First-principles data

Calculations on intermetallic AgInCuSn (Pm) (P = 1.5 GPa) with PET-MAD-S 1.6 (machine-learned potential) yield an average volume per atom of 19.5 A^3/atom.
With LDA, we obtain for PbCdTe2 (P3m1) an average volume per atom of 38.2 A^3/atom.
With PBEsol, we obtain for ZrHfO₄ (zirconium hafnium oxide) (I4̄m2) an average volume per atom of 14.1 A^3/atom.
With PET-OMat-S (machine-learned potential), we obtain for PtNiSi₄ (platinum nickel silicide) (R3̄m) an average volume per atom of 14.9 A^3/atom.
Calculations on Mg₂Zn₃O₅ (magnesium zinc oxide) (R3m) ((0001) biaxial strain, ε = +1.6%) with rigid-ion Morse (force field) yield an average volume per atom of 12.0 A^3/atom.
With SCAN, we obtain for Mn (Fm-3m) an average volume per atom of 10.3 A^3/atom. Experiment gives Mn (I-43m) a volume of 12.20 Å³/atom (diffraction).
With GFN1-xTB (tight binding), we obtain for Co3NiSi4 (R3) an average volume per atom of 11.7 A^3/atom.
Calculations on L12 TiPt₃ (Pm3̄m) ((001) biaxial strain, ε = +2.4%) with MACE-MPA-0 (machine-learned potential) yield an average volume per atom of 15.7 A^3/atom. Measurements on unstrained TiPt3 (Pm-3m) find a volume of 14.80 Å³/atom (diffraction).
With LAK, we obtain for HfSnGe₂O₈ (Cmm2) an average volume per atom of 11.0 A^3/atom.
Calculations on Ti₂GaSeS₂ (C2) with PBEsol yield an average volume per atom of 16.2 A^3/atom.
Calculations on SnGeS₂ (Pmn2₁) with rev-vdW-DF2 yield an average volume per atom of 22.7 A^3/atom.
Calculations on KMoIn2F6 (Fm-3m) with MACE-MPA-0 (machine-learned potential) yield an average volume per atom of 19.9 A^3/atom.
Calculations on delta-GaSe with r2SCAN+rVV10 yield an average volume per atom of 24.6 A^3/atom. Measurements on it find a volume of 24.41 Å³/atom (diffraction).
With CHGNet 0.3.0 (machine-learned potential), we obtain for intermetallic CuSn₄ (Ccce) ((001) biaxial strain, ε = +2%) an average volume per atom of 25.1 A^3/atom.
Calculations on Ba₂ScTaO₆ (barium scandium tantalum oxide) (P4/mmm) with SevenNet-l3i5 (machine-learned potential) yield an average volume per atom of 14.5 A^3/atom.
With PBEsol, we obtain for Ti₄CN₃ (Pmmm) (P = 9 GPa) an average volume per atom of 9.2 A^3/atom.